{"formula": "Cd3HgS4", "sg": "Cm", "xc": "r2SCAN", "hole mass (harmonic mean over directions) [m_e]": 0.315}
{"formula": "NbMoC2 (niobium molybdenum carbide)", "sg": "P-3m1, #164", "case": "Ta_Nb center, Ta doping level: 25%", "xc": "AM05", "density of states within about 0.4 eV of the Fermi level [states/eV per atom]": 0.616}
{"formula": "SnGeSeTe", "sg": "R3m", "case": "(11-20) surface, 19.1 Å film", "xc": "HSE06", "ionization potential [eV]": 4.89}
{"formula": "Na2Li2TaNb3O12", "sg": "R3, #146", "xc": "MACE-MPA-0 (machine-learned potential)", "shear modulus (Hill average) [GPa]": 47.70, "Young's modulus (Hill average) [GPa]": 122.2, "elastic constant C11 [GPa]": 168.4, "elastic constant C12 [GPa]": 48.77, "elastic constant C13 [GPa]": 53.72, "elastic constant C33 [GPa]": 187.5}
{"formula": "YErNi2Sb2 (yttrium erbium nickel antimonide)", "sg": "P-4m2, #115", "xc": "PBEsol", "volume [Å³ per atom]": 20.5}
{"formula": "HfTiO4 (hafnium titanate)", "sg": "C2/m, #12", "case": "(100) surface plane, 15.1 Å thick", "xc": "LDA", "remark": "doubtful: it includes the strain energy of another functional's geometry", "surface energy [J/m²]": 1.32}
{"formula": "LaLuO3 (lanthanum lutetium oxide)", "sg": "P3m1, #156", "case": "(11-20) surface plane, 7.5 Å thick", "xc": "PBE0@PBE", "computed smallest direct gap [eV]": 5.374, "experimental value": "LaLuO3 (Pnma): optical gap = 5.6 eV (at an unstated temperature, on a single crystal)"}
{"formula": "LaYO3", "sg": "P-3m1", "xc": "LAK", "remark": "doubtful: it includes the strain energy of another functional's geometry", "energy of formation [eV per atom]": -3.80}
{"formula": "PtSeTe", "sg": "Cm", "case": "Br substituting for Te (site 1 of 3), 1 in 9", "xc": "LDA", "remark": "doubtful: it includes the strain energy of another functional's geometry", "substitution energy [eV]": -0.27}
{"formula": "In4AlP3As2", "sg": "Cm, #8", "case": "In_As^{×} center (site 2 of 2), 30-atom supercell, referenced to the pure elements", "xc": "LDA", "remark": "doubtful: it includes the strain energy of another functional's geometry", "defect formation energy [eV]": 2.07}
{"formula": "Ca3GeO", "sg": "Imma, #74", "xc": "PBE+D3(BJ)", "volume [Å³ per atom]": 21.0, "experimental value": "Ca3GeO (Pm-3m): volume = 21.14 Å³/atom (diffraction)"}
{"formula": "intermetallic LiMg2 (10-10)", "sg": "R32, #155", "case": "4.7 Å thick", "xc": "PBE", "remark": "doubtful", "density of states within about 0.2 eV of the Fermi level [states/eV per atom]": 0.473}
{"formula": "rutile ZnF2", "sg": "P42/mnm", "case": "(110) surface, 10.0 Å film", "xc": "HSE06@PBE", "computed smallest direct gap [eV]": 5.518, "experimental value": "bulk ZnF2 (P42/mnm): band gap = 7.0 eV"}
{"formula": "rock-salt AgCl", "sg": "Fm-3m", "case": "(001) surface, 11.2 Å film", "xc": "r2SCAN", "electron affinity [eV]": 4.20, "experimental value": "AgCl (Fm-3m): electron affinity = 3 eV"}
{"formula": "intermetallic Ni5Cu", "sg": "Cm, #8", "xc": "EAM (force field)", "shear modulus (Hill average) [GPa]": 72.40, "Young's modulus (Hill average) [GPa]": 187.5, "highest zone-centre vibration of the computed cell [cm⁻¹]": 301.1, "Poisson's ratio (Hill average)": 0.295, "longitudinal speed of sound in a polycrystal [km/s]": 5.301, "transverse speed of sound in a polycrystal [km/s]": 2.860}
{"formula": "Sr2ZnWO6 (strontium zinc tungstate)", "sg": "P2_1/c, #14", "case": "(010) surface plane, 8.5 Å thick", "xc": "PBEsol", "remark": "doubtful: it includes the strain energy of another functional's geometry", "surface energy [J/m²]": 1.36}